Computed values

We ran EAM (force field) on tetragonal Ag2AuCu (P4/mmm) and found that its incompressibility is 133 GPa. We ran AM05 on rhombohedral Ru2NiCu (R-3m) and found that its mean density of states in a window of roughly ±0.2 eV centred on EF is 1.273 states/eV per atom and its Fermi velocity averaged over the Fermi surface is 3.171 10⁵ m/s. We ran PET-MAD-S 1.6 (machine-learned potential) on cubic BaPb3F8 (Pm-3m) and found that its E_form is -3.00 eV per atom. We ran DFT (PBEsol) on rhombohedral CdGa4P4Se (R3m) and found that its mean atomic volume is 21.4 Å^3/atom. We ran MACE-MPA-0 (machine-learned potential) on monoclinic Lu6As2PSb3 (C2/m) and found that its lowest zone-centre optic mode frequency (negative when imaginary) is 55.50 cm^-1. When trigonal In3BN3P (P3m1) ((11-20) biaxial strain, ε = +1%) is calculated with r2SCAN+SOC, the mean atomic volume is 15.0 Å^3/atom. When MgMn5SSe5 (Cm) is calculated with hybrid DFT (HSE06) (remark: not the ground state), the maximum local spin moment is 4.663 μB. We ran DFT (PBEsol) on rhombohedral Ba2NF (R-3m) (at 2 GPa) and found that its mean atomic volume is 21.5 Å^3/atom. We ran EAM (force field) on orthorhombic Zr4NiCu (Cmmm) and found that its mean atomic volume is 18.2 Å^3/atom. We ran DFT (PBEsol) on rhombohedral SrIrGe2 (R-3m) and found that its incompressibility is 85 GPa. We ran DFT (PBEsol) on Ca2AsP3N8 (P1) and found that its incompressibility is 98 GPa. We ran DFT (r2SCAN) on tetragonal Ir2PdGa (P4/mmm) and found that its lowest zone-centre optic mode frequency (negative when imaginary) is 16.38 cm^-1. When rhombohedral RbTlO (R3m) is calculated with RPA@r2SCAN, the E_form is -1.02 eV per atom. We ran PBEsol+D3(BJ) on GaAl2N3 (P3m1) (-1% biaxial strain in the (0001) plane) and found that its theoretical minimum direct band gap is 3.109 eV. Experimentally, GaAl2N3 (alloy, P63mc) has a band gap of 4.87 eV (film, optical transmittance and reflectance). When orthorhombic ZrAgGa (Amm2) is calculated with hybrid DFT (HSE06), the theoretical E_gap is 0.00 eV. We ran PET-MAD-S 1.6 (machine-learned potential) on trigonal PdIr2Si2 (P-3m1) (remark: without LO-TO splitting) and found that its highest phonon wavenumber at q = 0 (without LO–TO splitting) is 335 cm^-1.